Measurements on RbScS2 (R-3m) find a volume of 23.98 Å³/atom (293 K, diffraction). When RbScS2 [P63/mmc] is calculated with TM, the volume is 23.9 Å³ per atom.
When ZnPt<sub>3</sub>CaSr [R3m] (uniaxially strained by +1.5% along [1-100]) is calculated with DFT-LDA, the volume is 18.3 Å³ per atom.
We ran PET-MAD-S 1.6 (machine-learned potential) on Sc2BiSe [R-3m] and found that its volume is 23.5 Å³ per atom.
When SnAg<sub>3</sub>NaSe<sub>4</sub> [P-43m] is calculated with PET-OMAD-S (machine-learned potential), the volume is 28.7 Å³ per atom.
When CdTl<sub>2</sub>GeS<sub>4</sub> [I-42m] is calculated with DFT (PBEsol), the volume is 24.0 Å³ per atom.
When TaTiC2 [Pmmn] is calculated with DFT-LDA, the volume is 10.2 Å³ per atom.
When Bi<sub>2</sub>NbTaO<sub>10</sub> [Amm2] is calculated with r2SCAN+D3(BJ), the volume is 17.9 Å³ per atom.
We ran PET-MAD-S 1.6 (machine-learned potential) on NiMnTaTi [F-43m] (biaxially strained by +1% in the (001) plane) and found that its volume is 13.7 Å³ per atom.
We ran EAM (force field) on MgFePt2 [P4/mmm] (-0.5% biaxial strain in the (001) plane) (remark: doubtful: it relaxed to a cell whose proportions differ from the given one's by over 8%) and found that its volume is 15.0 Å³ per atom.
When Cu<sub>3</sub>O [P-31m] is calculated with CHGNet 0.3.0 (machine-learned potential), the volume is 11.3 Å³ per atom.
When GaZn<sub>3</sub>La [I4mm] is calculated with DFT (PBEsol), the volume is 18.9 Å³ per atom.
When Mg<sub>4</sub>Au [I4/mmm] is calculated with PET-MAD-S 1.6 (machine-learned potential) (remark: doubtful: it relaxed to a cell whose proportions differ from the given one's by over 8%), the volume is 20.1 Å³ per atom.
When antiperovskite SnSr<sub>3</sub>O [Pm-3m] is calculated with MS-PBEl, the volume is 28.1 Å³ per atom.
We ran HISS on MgBaN<sub>12</sub> [F222] and found that its volume is 14.1 Å³ per atom.
We ran PET-OMat-S (machine-learned potential) on CrTiHfN3 [Imm2] and found that its volume is 10.2 Å³ per atom.
When MgBe2S3 [Cc] is calculated with DFT (PBEsol), the volume is 16.6 Å³ per atom.
When In<sub>3</sub>Ti<sub>2</sub>Hf [P-3m1] is calculated with r2SCAN+D3(BJ), the volume is 19.8 Å³ per atom.
We ran PET-OMat-S (machine-learned potential) on ZnAu<sub>2</sub> [Cmc2<sub>1</sub>] and found that its volume is 17.3 Å³ per atom.
When TaNbZn [P4/nmm] is calculated with r2SCAN+SOC, the volume is 17.0 Å³ per atom.
When V2ZnN [P63/mmc] is calculated with SG4, the volume is 11.4 Å³ per atom.
We ran DFT (PBEsol) on Sc<sub>2</sub>InYTe<sub>2</sub> [P4mm] and found that its volume is 25.4 Å³ per atom.
When SnPd<sub>2</sub>Mg [Fm-3m] is calculated with r2SCAN meta-GGA, the volume is 16.7 Å³ per atom.
When CuPt<sub>2</sub>W [P4/mmm] is calculated with r2SCAN meta-GGA, the volume is 14.4 Å³ per atom.
When ZrHf<sub>3</sub>C<sub>2</sub>N<sub>2</sub> [Pmm2] is calculated with optB88-vdW, the volume is 12.3 Å³ per atom.
We ran MACE-MPA-0 (machine-learned potential) on Al<sub>2</sub>CuCo<sub>3</sub> [P4mm] (biaxially strained by -1.5% in the (001) plane) and found that its volume is 11.6 Å³ per atom.
When Sn<sub>2</sub>GeSi<sub>5</sub> [P3m1] (biaxially strained by -0.8% in the (0001) plane) is calculated with OFR2, the volume is 23.3 Å³ per atom.
When GeSi<sub>5</sub> [P3m1] (at 0.5 GPa) is calculated with r2SCAN meta-GGA, the volume is 20.4 Å³ per atom.
As measured, V2O5 (Pmmn) has a volume of 12.65 Å³/atom (diffraction). When orthorhombic V<sub>2</sub>O<sub>5</sub> [Pmmn] is calculated with r2SCAN meta-GGA, the volume is 12.7 Å³ per atom.
When Ga<sub>3</sub>Ir<sub>2</sub>Ti<sub>3</sub> [P-62m] is calculated with MACE-MPA-0 (machine-learned potential), the volume is 15.7 Å³ per atom.
We ran r2SCAN meta-GGA on TaSc<sub>2</sub>LiO<sub>6</sub> [R3] and found that its volume is 11.5 Å³ per atom.
We ran r2SCAN meta-GGA on CuPdLa<sub>2</sub>Ge<sub>2</sub> [P-6m2] (at 1.5 GPa) and found that its volume is 22.3 Å³ per atom.
We ran r2SCAN-L on MoRu2Zn [Fm-3m] (at 10 GPa) and found that its volume is 13.7 Å³ per atom.